Calculated properties

EuCo2Si2 (I4/mmm), -3% biaxial strain in the (001) plane
functional: LDA (VWN)
largest spin moment on one atom: 6.537 μB

BaMnSb<sub>2</sub> (I4/mmm, No. 139), at p = 0.5 GPa
functional: r2SCAN+rVV10
largest spin moment on one atom: 4.093 μB
measured: BaMnSb2 (I4/mmm): ordered moment 3.95 μB (for Mn, at 4 K, by neutron diffraction, on a single crystal)

BaFe2B2O7 (Cmcm)
functional: r²SCAN
largest spin moment on one atom: 3.980 μB

MoReTe<sub>4</sub> (P-6m2, No. 187), at p = 1.5 GPa
functional: rVV10
largest spin moment on one atom: 0.432 μB